Calculated properties

Q: What does optB88-vdW give for dwornikite (NiSO4·H2O)?
A: The single-crystal elastic constant C33 is 100 GPa, the single-crystal elastic constant C44 is 37.5 GPa and the single-crystal elastic constant C66 is 22.5 GPa.

When Cr1 Cu1 O2 (R-3m) is measured, the volume is 10.91 Å³/atom (diffraction).
Q: What does PBE+U give for Cr1 Cu1 O2 (R-3m)?
A: The average volume per atom is 11 Å^3/atom.

Measurements on Ca3Fe2Si3O12 (Ia-3d) find a volume of 10.94 Å³/atom (100 K, diffraction).
Task: estimate the LAK result for Ca3Fe2Si3O12 (Ia-3d).
Answer: average volume per atom 11 Å^3/atom

Measurements on LiBr (Fm-3m) find a C44 of 19.1 GPa (rock salt, single crystal).
Q: What does BLYP give for rock-salt LiBr (Fm-3m)?
A: The single-crystal elastic constant C33 is 31.3 GPa, the single-crystal elastic constant C44 is 18.5 GPa and the single-crystal elastic constant C66 is 18.5 GPa.

Q: What does B3LYP give for scheelite LiGdF4?
A: The static k value is 8.

As measured, Cr7C3 (Pnma) has a formation enthalpy of -149.2 kJ/mol (298 K, adiabatic oxygen combustion calorimetry).
Q: What does BEEF-vdW give for orthorhombic Cr7C3?
A: The heat of formation is -0.1 eV atom⁻¹.

Q: What does rVV10 give for half-Heusler ErPdSb?
A: The single-crystal elastic constant C33 is 135 GPa, the single-crystal elastic constant C44 is 45.2 GPa and the single-crystal elastic constant C66 is 45.2 GPa.

Experiment gives B1 Fe2 O12 P3 (P63/m) a = 8.035, c = 7.416 Å (hexagonal, single crystal).
Task: estimate the DFT-LDA result for B1 Fe2 O12 P3 (P63/m).
Answer: lattice constant a 7.953 Å and lattice constant c 7.331 Å

Q: What does r2SCAN meta-GGA give for CsCl-type LaAg (Pm-3m)?
A: The atomisation energy per atom is 3.66 eV atom⁻¹.

In experiments on Tl (P63/mmc), the C33 is 52.8 GPa (single crystal, 300 K, ultrasonic pulse-echo), the C44 is 7.27 GPa (alpha, hcp, single crystal, 295 K, adiabatic) and the C66 is 2.7 GPa (hcp, 300 K).
Q: What does revPBE give for Tl (P63/mmc)?
A: The single-crystal elastic constant C33 is 38.9 GPa, the single-crystal elastic constant C44 is 6.8 GPa and the single-crystal elastic constant C66 is 3.2 GPa.

Q: What does B3LYP give for Bi1 O8 Se2 V1 (P21/c) (remark: it relaxed far from the starting structure)?
A: The calculated band gap is 4.5 eV.

Experimentally, KClO3 (P21/m) has a = 4.657, b = 5.591, c = 7.099 Å (single crystal, single-crystal X-ray diffraction, on the paper's own axes).
Task: estimate the vdW-DF2 result for monoclinic KClO3 (P21/m).
Answer: lattice constant a 4.668 Å, b 5.696 Å, lattice constant c 7.096 Å and unit-cell angle β 108.85 deg